r²SCAN predicts that orthorhombic Ba3SrZnAu in Pmm2 has a V/N of 42 Å³/atom.

GGA-PBEsol gives InGa5N6 in P31m a V/N of 12 Å³/atom.

PET-OMAD-S (machine-learned potential) gives orthorhombic ZrGe in Cmcm a V/N of 18 Å³/atom.

LDA gives MoNi3 in Pm-3n a V/N of 11 Å³/atom. As measured, MoNi3 (Pmmn) has a volume of 11.90 Å³/atom (diffraction).

MACE-MPA-0 (machine-learned potential) predicts that β-Pt2Si has a V/N of 15 Å³/atom. Measurements on Pt2Si (I4/mmm) find a volume of 15.49 Å³/atom (diffraction).

SCAN gives cubic LiZrPdGa in F-43m a V/N of 15 Å³/atom.

EAM (force field) gives rhombohedral PtAl4 in R-3m (remark: doubtful: it relaxed to a cell whose proportions differ from the given one's by over 8%) a V/N of 16 Å³/atom.

AM05 gives hexagonal RbBrF2 in P6_3/mmc a V/N of 28 Å³/atom.

AM05 predicts that A15 Nb3Ga in Pm-3n has a V/N of 17 Å³/atom. In experiments on Nb3Ga (Pm-3n), the volume is 17.21 Å³/atom (diffraction).

r²SCAN-L gives hexagonal Zn3Si in P6_3/mmc (remark: doubtful: it relaxed to a cell whose proportions differ from the given one's by over 8%) a V/N of 16 Å³/atom.

MACE-MPA-0 (machine-learned potential) predicts that tetragonal CaCuO2 in P4/mmm has a V/N of 12 Å³/atom.

r²SCAN+D3(BJ)-ATM predicts that tetragonal Ti2RhSi2 in P4/mbm has a V/N of 14 Å³/atom.

LDA gives orthorhombic Sc3GeSe2 in Immm a V/N of 19 Å³/atom.

r²SCAN gives rhombohedral Sc2InC in R-3m a V/N of 19 Å³/atom.

AM05 gives rhombohedral Mo2N in R-3m a V/N of 12 Å³/atom. When Mo2N (I41/amd) is measured, the volume is 11.76 Å³/atom (diffraction).

HSE gives ScMnAsO in P4/nmm (+0.5% biaxial strain in the (001) plane) a V/N of 16 Å³/atom.

LDA predicts that orthorhombic InAlGa2P4 in Amm2 has a V/N of 21 Å³/atom.

GGA-PBEsol predicts that tetragonal Cs4InF5 in I4 has a V/N of 25 Å³/atom.

GGA-PBEsol predicts that YBiO3 in R-3 has a V/N of 15 Å³/atom.

GGA-PBEsol predicts that KSrCO3F in P-6m2 (-2% biaxial strain in the (0001) plane) has a V/N of 15 Å³/atom. In the lab, unstrained KSrCO3F (P-6m2) shows a volume of 16.07 Å³/atom (293 K, diffraction).

HSE predicts that GeSi11C2 in R3m (-2.4% uniaxial strain along [0001]) has a V/N of 17 Å³/atom.

r²SCAN gives orthorhombic CaPb2F6 in Immm a V/N of 16 Å³/atom.

SCAN+rVV10 predicts that TiP-type MoC (under 4 GPa) has a V/N of 10 Å³/atom.

r²SCAN predicts that Na3TaSe4 in I-42m has a V/N of 32 Å³/atom.

MACE-MPA-0 (machine-learned potential) predicts that rhombohedral CsKScInCl6 in R3 has a V/N of 34 Å³/atom.

r²SCAN predicts that rhombohedral RbAu3Si in R3m (+1% biaxial strain parallel to (11-20)) has a V/N of 24 Å³/atom.

TM gives hexagonal Hf2GaB6 in P6/mmm a V/N of 10 Å³/atom.

LDA predicts that tetragonal CdO in P4_2/mnm has a V/N of 16 Å³/atom. As measured, CdO (Fm-3m) has a volume of 12.94 Å³/atom (diffraction).

GGA-PBEsol predicts that monoclinic Mg2Pd3Sb in C2/m has a V/N of 16 Å³/atom.

SCAN predicts that tetragonal CsNaCdSnS4 in I-4 has a V/N of 29 Å³/atom.

LDA gives Hg3PtSn8 in Pm-3m a V/N of 26 Å³/atom.

LDA predicts that tetragonal NbAlN2 in I4_1/amd has a V/N of 10 Å³/atom.